Computed values

r2SCAN run on Ga3Pt5 (#65) finished: volume = 14.9 Å³ per atom [lab value: volume 14.74 Å³/atom (diffraction)]
PET-MAD, anharmonic (SCPH), static frequency at 300 K, on a structure that the potential relaxed and DFT didn't run on GeLi2PbS4 (#121), temperature: 300 finished: static frequency of the lowest optical mode at Γ at 300 K by SCPH in a learned potential = 35 cm⁻¹
r²SCAN+U+rVV10 run on TiV(PO4)3 (R-3) finished: calculated least direct gap = 1.88 eV
r2SCAN run on AlBa2HO9P2 (#11) finished: net magnetic moment = 0.00 μB per atom
DD-RSH-CAM run on Al2O7Si2 (#15) finished: calculated excess of the least direct gap over the band gap by DD-RSH-CAM = 0.00 eV
r2SCAN run on CuVMo3S8 (Pnnm) finished: volume = 17.9 Å³ per atom
r2SCAN run on CaMg3NO4Sc (#160) finished: density = 3.66 g/cm³, cohesive energy = 5.50 eV/atom
r2SCAN run on HgPd9Zr2 (#123) finished: volume = 16.1 Å³ per atom
r2SCAN run on La3Pd2 (C2/m) finished: bulk modulus = 47 GPa
r2SCAN run on BaNi2P4 (#66) finished: volume = 17.5 Å³ per atom
r2SCAN run on AsCd2ISb2 (#15) finished: electronic permittivity by r2SCAN = 11.26
r2SCAN run on O6ScSr2Ta (#14), interstitial H atom (H_i) finished: volume that one added H atom takes up = 5.2 Å³
r2SCAN run on CSiThW2 (#63) finished: bulk modulus = 210 GPa
r2SCAN run on Na6O8W (#11) finished: formation energy = -1.66 eV per atom
HSE06 run on Hf2N2Te (#15) finished: net magnetic moment = 0.00 μB per atom
r2SCAN run on CaMoO4 (#60) finished: bulk modulus = 75 GPa [lab value: CaMoO4 (powellite, I41/a): bulk modulus 81 GPa (single crystal, 298 K, adiabatic)]
an optimally tuned hybrid run on K2MgP2S6 (#14) finished: calculated band gap = 5.20 eV
HSE06 run on AuAl7W12O48 (P1) finished: calculated band gap = 3.04 eV
r2SCAN run on Al3CoTi2 (#166) finished: density = 4.42 g/cm³, energy above competing phases = 74 meV/atom, cohesive energy = 4.58 eV/atom, states at Fermi level = 0.71 per eV per atom
r2SCAN run on GeSiTi (#63), (1 5 0) facet finished: work function = 4.41 eV
r2SCAN run on B32FLi8Ti12 (#166) finished: mean surface energy of the equilibrium shape = 0.71 J/m², share of the equilibrium shape on its main form of face = 80 %, flatness of the equilibrium shape = 10.66, elongation of the equilibrium shape = 1, sphericity of the equilibrium shape = 0.43
r2SCAN run on TiGe2O6 (Pbcn), neutral O vacancy finished: change of the net moment by a vacancy = 0.00 μB
HSE06 run on Al2SrTe4 (#70) finished: calculated band gap = 2.48 eV
r2SCAN run on pyrochlore Ce2La2O7, (3 3 1) facet (remark: may be polar) finished: surface energy = 1.04 J/m²
r2SCAN run on SrAl2ThO6 (Cmcm), (101) surface finished: surface energy = 1.45 J/m²
r²SCAN+rVV10 run on RuS13SrTh13 (#63) finished: formation energy = -1.98 eV per atom
r²SCAN+rVV10 run on BeTe2Zn (#122), interstitial H atom (H_i) finished: binding energy of one added H atom = -2.08 eV, volume that one added H atom takes up = 4.6 Å³
r2SCAN run on Sc3Sb4 (P4/nmm) finished: net magnetic moment = 0.00 μB per atom
r2SCAN run on DyFe11Ti (#44) (remark: 4f moments left out) finished: net magnetic moment = 1.96 μB per atom [lab value: DyFe11Ti (ThMn12 type, I4/mmm): saturation moment per atom 0.869 μB (293 K)]
r2SCAN run on ordered Ti2In0.5Al0.5N (#59) finished: bulk modulus = 161 GPa
the study of adsorption in HSE06 (starting from r²SCAN+rVV10's structures) run on Al4Sb3As (P-43m), (100) surface finished: adsorption energy of O by HSE06 = -2.19 eV, adsorption energy of S by HSE06 = -2.08 eV, adsorption energy of O less that of S by HSE06 = -0.11 eV
r2SCAN run on orthorhombic Bi2S3 finished: shear modulus = 13 GPa, Young's modulus = 33 GPa [lab value: Young's modulus 41.5 GPa]